First-principles data

tetragonal AlB2N2P (I-4m2, #119), under uniaxial strain of +3% in the [110] direction by r2SCAN -> cell length a 3.015 angstrom, cell parameter along the c axis 12.55 angstrom, crystallographic density D_x 3.135 g/cc, mean nearest-neighbour distance 1.787 angstrom, shortest B–neighbor distance in the first coordination shell 1.735 angstrom, d_max from B to its first coordination shell 1.913 angstrom
cubic LiAlC (F-43m, #216) by r2SCAN -> cell length a 4.897 angstrom, crystallographic density D_x 2.598 g/cc, mean nearest-neighbour distance 2.120 angstrom
orthorhombic W3VSe4Te4 (Pmm2, #25) by r2SCAN+rVV10 -> cell length a 3.429 angstrom, unit-cell parameter b 13.64 angstrom, cell parameter along the c axis 5.948 angstrom, crystallographic density D_x 8.525 g/cc, mean nearest-neighbour distance 2.582 angstrom
cubic Rb2PdAgF6 (Fm-3m, #225) by r2SCAN -> cell length a 8.671 angstrom, crystallographic density D_x 5.086 g/cc, mean nearest-neighbour distance 2.283 angstrom
rhombohedral Al5AsSb4 (R3m, #160), under uniaxial strain of +2% in the [1-100] direction by HSE06 -> cell length a 4.354 angstrom, cell parameter along the c axis 52.45 angstrom, crystallographic density D_x 4.085 g/cc, mean nearest-neighbour distance 2.610 angstrom, shortest As–neighbor distance in the first coordination shell 2.472 angstrom, d_max from As to its first coordination shell 2.614 angstrom
rhombohedral GeSi6C (R3m, #160), under 5 GPa pressure by r2SCAN -> cell length a 3.652 angstrom, cell parameter along the c axis 36.06 angstrom, crystallographic density D_x 3.029 g/cc, mean nearest-neighbour distance 2.165 angstrom, shortest Ge–neighbor distance in the first coordination shell 2.191 angstrom, d_max from Ge to its first coordination shell 2.366 angstrom
LiScIrSb (F-43m) by r2SCAN -> cell length a 6.421 angstrom, crystallographic density D_x 9.180 g/cc, mean nearest-neighbour distance 2.780 angstrom
monoclinic lead selenide (P21/m, #11), under 1.5 GPa pressure by PBEsol -> cell length a 5.950 angstrom, unit-cell parameter b 4.104 angstrom, cell parameter along the c axis 10.01 angstrom, crystallographic density D_x 7.965 g/cc, mean nearest-neighbour distance 2.854 angstrom [lab value: PbSe (Fm-3m) at ambient pressure: density 8.15 g/cm³ (300 K)]
1T-Gd2CCl2 by rVV10 -> cell length a 3.781 angstrom, cell parameter along the c axis 9.189 angstrom, crystallographic density D_x 5.801 g/cc, mean nearest-neighbour distance 2.672 angstrom [lab value: a = 3.763, c = 9.459 Å (diffraction)]
MgLaY (Cmcm) by r2SCAN -> cell length a 5.453 angstrom, unit-cell parameter b 12.64 angstrom, cell parameter along the c axis 5.454 angstrom, crystallographic density D_x 4.453 g/cc, mean nearest-neighbour distance 3.339 angstrom
monoclinic barium azide (P21/m, #11) by HSE06 -> cell length a 5.476 angstrom, unit-cell parameter b 4.404 angstrom, cell parameter along the c axis 9.699 angstrom, crystallographic density D_x 3.183 g/cc, mean nearest-neighbour distance 1.411 angstrom, β (conventional cell) 99.10 ° [lab value: a = 5.448, b = 4.399, c = 9.613 Å (single crystal, single-crystal X-ray diffraction, on the paper's own axes), density 3.22 g/cm³]
delafossite copper indium oxide (R-3m, #166) by r2SCAN -> cell length a 3.307 angstrom, cell parameter along the c axis 17.32 angstrom, crystallographic density D_x 6.388 g/cc, mean nearest-neighbour distance 1.917 angstrom, ⟨d_NN⟩ for O 1.829 angstrom [lab value: a = 3.292, c = 17.388 Å (delafossite)]
rhombohedral MgHgS2 (R3m, #160), under 2 GPa pressure by r2SCAN -> cell length a 4.066 angstrom, cell parameter along the c axis 19.73 angstrom, crystallographic density D_x 5.097 g/cc, mean nearest-neighbour distance 2.453 angstrom, shortest Hg–neighbor distance in the first coordination shell 2.530 angstrom, d_max from Hg to its first coordination shell 2.537 angstrom
monoclinic K2Tl3InBr6 (C2, #5), (001) plane strained biaxially by +1.5% by r2SCAN -> cell length a 8.254 angstrom, unit-cell parameter b 14.38 angstrom, cell parameter along the c axis 7.987 angstrom, crystallographic density D_x 4.798 g/cc, mean nearest-neighbour distance 3.310 angstrom, shortest Br–neighbor distance in the first coordination shell 3.295 angstrom
tetragonal In2Ga2AlAs5 (I-4m2, #119), (001) plane strained biaxially by -0.8% by HSE06 -> cell length a 4.097 angstrom, cell parameter along the c axis 29.58 angstrom, crystallographic density D_x 5.155 g/cc, mean nearest-neighbour distance 2.499 angstrom, shortest Ga–neighbor distance in the first coordination shell 2.473 angstrom, d_max from Ga to its first coordination shell 2.481 angstrom
alpha-AuO2F6, under 4 GPa pressure by r2SCAN+D3(BJ) -> cell length a 4.743 angstrom, unit-cell parameter b 4.824 angstrom, cell parameter along the c axis 4.842 angstrom, crystallographic density D_x 5.513 g/cc, mean nearest-neighbour distance 1.731 angstrom, shortest O–neighbor distance in the first coordination shell 1.134 angstrom [lab value: AuO2F6 (P-1): a = 4.933, b = 4.973, c = 5.006 Å (diffraction, on the paper's own axes)]